DFT results

B1 beryllium oxide
functional: GGA-PBEsol
calculated E_gap: 8.4 eV
experimental value: BeO (wurtzite, P63mc): band gap 10.6 eV

anti-CdCl2-type cesium oxide (R-3m, #166), at 1.5 GPa
functional: PET-OMAD-S (machine-learned potential)
frequency of the lowest Γ-point optical mode (negative values denote imaginary frequencies): 61.46 cm-1

tetragonal ordered Ga0.75Al0.25P (P-4m2, #115)
functional: GFN1-xTB (tight binding)
cell volume per atom: 22 Å³ per atom

cubic MoAl3 (Pm-3m, #221)
functional: GGA-PBEsol
remark: doubtful: the cell is unstable against strain in DFT
elastic constant C11: 96.70 GPa
elastic constant C12: 156.6 GPa
elastic constant C44: 104.6 GPa

hexagonal lithium phosphide (P6_3/mmc, #194), +2% biaxial strain in the (11-20) plane
functional: GGA-PBEsol
remark: doubtful
a: 4.255 Å
unit cell dimension c: 7.651 Å
mean nearest-neighbour distance: 2.485 Å
minimum first-shell distance around Li: 2.432 Å
distance from Li to its farthest first-shell neighbor: 2.806 Å
experimental value: unstrained Li3P (Na3As type, P63/mmc): a = 4.273, c = 7.594 Å

rock-salt scandium monoselenide
functional: AM05
bulk modulus B: 90 GPa

AlB2-type hafnium diboride, at 7.5 GPa
functional: GGA-PBEsol
a: 3.102 Å
unit cell dimension c: 3.409 Å
theoretical density: 11.70 g/cm3
mean nearest-neighbour distance: 2.018 Å
minimum first-shell distance around Hf: 2.472 Å
distance from Hf to its farthest first-shell neighbor: 2.472 Å
experimental value: HfB2 (AlB2 type, P6/mmm) at ambient pressure: density 11.2 g/cm³ (X-ray density); HfB2 (hexagonal, P6/mmm) at ambient pressure: a = 3.141 Å

rhombohedral cadmium zirconate (CdZrO3) (R-3, #148)
functional: GGA-PBEsol
ε(0): 17

cubic ScAuGe (F-43m, #216)
functional: GGA-PBEsol
remark: without LO-TO splitting
highest-frequency Γ mode without LO–TO splitting: 230 cm-1

Rb4BrF3 (Pm-3m)
functional: revPBE
effective mass of electrons: 0.48 m_0

LaPb3 (Pm-3m), at 4 GPa
functional: PET-OMAD-S (machine-learned potential)
cell volume per atom: 27 Å³ per atom
experimental value: LaPb3 (Pm-3m) at ambient pressure: volume 29.52 Å³/atom (diffraction)

tetragonal Sc2GaN3 (I4/mmm, #139)
functional: r²SCAN
effective mass of electrons: 0.30 m_0

AuIn2 (Fm-3m), -2% biaxial strain in the (001) plane
functional: GGA-PBEsol
theoretical density: 10.31 g/cm3
mean nearest-neighbour distance: 2.817 Å
minimum first-shell distance around Au: 2.817 Å
distance from Au to its farthest first-shell neighbor: 2.817 Å
lattice strain Δd/d_0 of the (001) planes: 2.604 %
experimental value: unstrained AuIn2 (Fm-3m): density 10.3 g/cm³

LaAl2Ge2 (P-3m1)
functional: r²SCAN
electronic DOS in a window of about ±0.2 eV centered on the Fermi energy: 0.349 states/eV per atom
orientationally averaged unscreened plasma frequency: 4.365 eV
intraband plasma energy for polarisation parallel to the basal plane: 5.183 eV
direction-averaged ρλ: 18.59 10⁻¹⁶ Ω m²
bulk resistivity × MFP, basal plane: 13.52 10⁻¹⁶ Ω m²

hexagonal Zr2CN (P-6m2, #187)
functional: GGA-PBEsol
enthalpy of formation: -1.3 eV/atom

trigonal TaVN (P3m1, #156)
functional: r²SCAN
direction-averaged ρλ: 9.682 10⁻¹⁶ Ω m²
bulk resistivity × MFP, basal plane: 10.08 10⁻¹⁶ Ω m²
out-of-plane (c-axis) ρλ product: 8.969 10⁻¹⁶ Ω m²
Poisson's ratio ν_H in the Hill approximation: 0.288
longitudinal sound velocity v_l (polycrystalline): 6.248 km s⁻¹
transverse wave speed c_T in a polycrystalline solid: 3.412 km s⁻¹